Relaxed structures from a DFT study of interstitial Si in HfO2 (Pca21)

They can include metastable forms and reference structures, such as a clean host or a free molecule. Learned potentials proposed many of the starting structures, and made any amorphous part.

A periodic cell (Hf32O64Si, charge -2), relaxed in r2SCAN with forces of up to 0.12 eV/Å left:
97
Lattice="10.4923 0 0 5.2462 -10.0601 0 5.2462 0 -10.1175" pbc="T T T"
Hf 10.64 -3.852 -10.113
Hf 10.675 -8.957 -10.019
Si 13.272 -8.521 -10.049
Hf 13.346 -6.056 -10.029
O 19.703 -9.874 -8.87
O 17.141 -5.238 -8.869
O 9.26 -4.85 -8.851
O 11.86 -0.201 -8.869
O 14.521 -9.94 -8.825
O 11.866 -5.242 -8.831
O 14.526 -4.787 -8.831
O 6.49 -0.437 -8.774
O 16.36 -7.898 -8.314
O 8.511 -7.189 -8.276
O 5.907 -2.952 -8.252
O 11.192 -2.886 -8.29
O 8.567 -2.212 -8.303
O 13.779 -2.177 -8.284
O 11.046 -7.97 -8.146
O 13.722 -6.958 -7.843
Hf 18.155 -8.908 -7.615
Hf 10.286 -6.196 -7.568
Hf 7.68 -3.871 -7.59
Hf 12.934 -3.88 -7.562
Hf 5.032 -1.22 -7.577
Hf 10.308 -1.207 -7.587
Hf 12.855 -8.85 -7.527
Hf 15.566 -6.197 -7.531
O 9.055 -9.888 -6.367
O 11.695 -0.213 -6.351
O 14.312 -9.876 -6.328
O 6.474 -5.235 -6.298
O 11.697 -5.228 -6.314
O 9.075 -4.853 -6.321
O 14.356 -4.777 -6.267
O 6.433 -0.185 -6.296
O 7.174 -7.918 -5.806
O 9.793 -7.194 -5.762
O 7.172 -2.87 -5.769
O 12.401 -2.872 -5.785
O 9.788 -2.183 -5.763
O 12.409 -7.907 -5.658
O 15.107 -7.175 -5.678
O 4.565 -2.187 -5.746
Hf 10.652 -8.883 -5.05
Hf 15.908 -8.92 -5.078
Hf 8.047 -6.242 -5.051
Hf 13.343 -6.22 -5.059
Hf 8.036 -1.176 -5.067
Hf 13.305 -1.198 -5.083
Hf 5.429 -3.889 -5.03
Hf 10.671 -3.868 -5.045
O 9.296 -9.92 -3.882
O 14.533 -9.898 -3.807
O 6.701 -5.282 -3.767
O 11.954 -5.219 -3.811
O 9.289 -4.852 -3.804
O 14.591 -4.91 -3.756
O 6.669 -0.213 -3.796
O 11.908 -0.248 -3.831
O 5.95 -7.941 -3.336
O 8.635 -7.268 -3.303
O 5.972 -2.937 -3.253
O 3.36 -2.235 -3.319
O 11.196 -7.919 -3.216
O 13.841 -7.221 -3.202
O 11.198 -2.885 -3.244
O 8.559 -2.185 -3.25
Hf 7.712 -8.946 -2.6
Hf 5.132 -1.216 -2.58
Hf 12.949 -8.902 -2.518
Hf 5.146 -6.289 -2.467
Hf 10.365 -6.191 -2.542
Hf 7.704 -3.877 -2.521
Hf 12.991 -3.874 -2.519
Hf 10.304 -1.199 -2.531
O 3.885 -0.077 -1.503
O 14.305 -9.9 -1.282
O 11.766 -5.181 -1.297
O 6.45 -5.135 -1.258
O 3.847 -4.883 -1.254
O 9.13 -4.757 -1.28
O 1.144 -0.19 -1.32
O 6.46 -0.205 -1.277
O 7.044 -7.586 -1.091
O 12.427 -7.899 -0.724
O 9.981 -6.967 -0.736
O 1.896 -2.833 -0.746
O 7.163 -2.846 -0.713
O 4.532 -2.235 -0.733
O 9.783 -2.159 -0.69
O 4.55 -7.237 -0.643
Hf 10.615 -8.84 -0.032
Hf 13.281 -6.22 -0.001
Hf 10.695 -3.847 -0.015
Hf 8.007 -1.161 -0.01
Hf 2.764 -1.127 -0.007
